Computed values

compound & symmetry & functional & energy of formation [eV/atom] & measured \\
\hline
ThTe$_{3}$ & Cmcm & rev-vdW-DF2 & -0.95 & - \\
SnCl$_{2}$ & P4/nmm & HSE06+D3 & -1.05 & SnCl2 (Pnma): formation enthalpy -325 kJ/mol (298 K) \\
Ba2BiInO6 & C2/m & DFT (r2SCAN) & -2.14 & - \\
BaBiO2Cl & Cmcm & DFT (r2SCAN) & -2.24 & - \\
CaRuSi & P4/nmm & r2SCAN+rVV10 & -0.70 & - \\
AuPb2 & P63mc & r2SCAN+rVV10 & -0.01 & AuPb2 (I4/mcm): formation enthalpy -9.601 kJ/mol (298 K, drop solution calorimetry in liquid lead) \\
Cr3Si-type Nb$_{3}$Si & - & DFT (r2SCAN) & -0.41 & - \\
PbAgSc & P6$_{3}$mc & DFT (r2SCAN) & -0.33 & - \\
HfTb$_{2}$N$_{2}$S$_{2}$ & Cmce & DFT (r2SCAN) & -2.13 & - \\
Pt$_{2}$Ge & I4/mmm & DFT (r2SCAN) & -0.43 & - \\
1T'-TaTe$_{2}$ & C2/m & r2SCAN+rVV10 & -0.43 & - \\
BaSiH$_{2}$ & Pnma & r2SCAN+rVV10 & -0.47 & - \\
CeBa$_{4}$O$_{6}$ & R$\bar{3}$c & DFT (r2SCAN) & -3.03 & - \\
HfPbSi$_{2}$O$_{8}$ & Pmma & r2SCAN+rVV10 & -2.72 & - \\
LaTlTeSe & P3m1 & DFT (r2SCAN) & -1.47 & - \\
Nb$_{4}$N$_{5}$ & I4/m & DFT (r2SCAN) & -1.23 & - \\
ThPtGe2Si & I4mm & r2SCAN+rVV10 & -0.68 & - \\
Zr$_{4}$P$_{5}$Se$_{3}$ & P4mm & r2SCAN+rVV10 & -1.26 & - \\
cubic Laves phase Pt$_{2}$Na & - & DFT (PBE) & -0.36 & - \\
AuCa$_{26}$S$_{27}$ & I4/mmm & DFT (r2SCAN) & -2.34 & - \\
Ru$_{3}$TaC & Pm$\bar{3}$m & DFT (r2SCAN) & -0.08 & - \\
GaSc$_{3}$O$_{6}$ & R$\bar{3}$ & PBE0 & -3.29 & - \\
RuCaBaSi & P4/nmm & r2SCAN+rVV10 & -0.48 & - \\
ordered Ba$_{0.5}$Ca$_{0.5}$N$_{2}$O$_{6}$ & I$\bar{4}$ & DFT (r2SCAN) & -1.14 & - \\